formula & symmetry & case & functional & remark & result & experiment \\
\hline
monoclinic Br2 Cd1 Cl2 Zn1 & Cm, No. 8 & isolated sheet, 2-layer slab & SCAN & - & calculated minimum direct band gap 4.026 eV & - \\
(100) tetragonal Sr2MgWO6 surface & - & 8.3 Å thick film & LDA & doubtful: it includes the strain energy of another functional's geometry & γ_surf 1.75 J/m2 & - \\
triclinic Hg2 Mg5 S4 Se4 Zn1 & P1, No. 1 & - & PBE & - & volume per atom 25.4 Å³ per atom & - \\
Bi2Sb2S3Te2Se & Cm & - & LDA & - & volume per atom 26.6 Å³ per atom & - \\
(11-20) trigonal C1 Ge1 Si1 Sn1 surface & P3m1, No. 156 & 7.4 Å thick film & RPBE & doubtful: it includes the strain energy of another functional's geometry & γ_surf 0.63 J/m2 & - \\
rhombohedral Ge1 Mg1 O6 Sn1 Zn1 & R3, No. 146 & Al_Zn defect, 1 out of 4 & PBEsol & - & ΔE_sub -1.89 eV & - \\
(10-11) rhombohedral B6 P1 surface & R-3m, No. 166 & 9.5 Å thick film & HSE06 & - & electron work function 6.01 eV & - \\
orthorhombic Mo1 Pt2 & Immm, No. 71 & - & PET-MAD-S 1.6 (machine-learned potential) & - & volume per atom 15.1 Å³ per atom & volume = 14.77 Å³/atom (diffraction) \\
(010) monoclinic TaTe2 surface & C2/m, No. 12 & 7.2 Å thick film & PBEsol & - & γ_surf 0.75 J/m2 & - \\
cubic Al4 Cd1 O8 Zn1 & F-43m, No. 216 & - & PBEsol & - & electron effective mass 0.32 m_0 & - \\
TiSiC2 & P3m1 & - & RPBE & doubtful: it includes the strain energy of another functional's geometry & formation energy per atom -0.13 eV/atom & - \\
trigonal Al3 Ga3 P1 Sb5 & P3m1, No. 156 & Sn_Al defect (site 2 of 3), 1 out of 9 & LDA & - & lattice parameter a 4.270 Å; lattice parameter c 20.77 Å; average of the 4 shortest interatomic distances from the doping site 2.806 Å; relative change in volume per atom 1.645 % & - \\